Simulation summary

## HfZrTa2Ge2 (I4mm, No. 107)
LDA (VWN) results
calculated bandgap: 0.00 eV

## Ca3Cd2As4 (C2/m, No. 12)
GAM results
calculated bandgap: 0.00 eV

## tetragonal double perovskite barium yttrium tantalate
mBJ results
calculated bandgap: 4.75 eV
experiment: Ba2YTaO6 (Fm-3m): band gap = 4.6 eV (powder, diffuse reflectance)

## Be2Mg2Se3Te (R3m, No. 160), -1% [1-100] uniaxial strain
PBEsol results
calculated bandgap: 0.92 eV

## manganese tungsten oxide (MnWO4) (P-1, No. 2)
HISS results
remark: not the ground state
calculated bandgap: 3.93 eV

## aluminium nitride (AlN) (P42/mnm, No. 136), (110) biaxial strain, ε = +1%
r2SCAN results
calculated bandgap: 4.39 eV
experiment: unstrained AlN (P63mc): band gap = 6.1 eV

## CdHgZn3S5 (R3m, No. 160)
PBEsol results
calculated bandgap: 0.80 eV

## ZnHfO3 (R-3)
HSE06 results
calculated bandgap: 5.73 eV

## Mg2C3 (Pnnm), +4.5% shear strain between [001] and [010]
r2SCAN results
calculated bandgap: 2.01 eV

## Ba2Pt2SnSbGe4 (Amm2, No. 38)
WC results
calculated bandgap: 0.00 eV

## ScGeSe3 (Cmc21, No. 36), (010) biaxial strain, ε = +0.5%
r2SCAN results
calculated bandgap: 0.00 eV

## Ga5AlAs2Sb4 (P3m1, No. 156)
LDA (VWN) results
calculated bandgap: 0.00 eV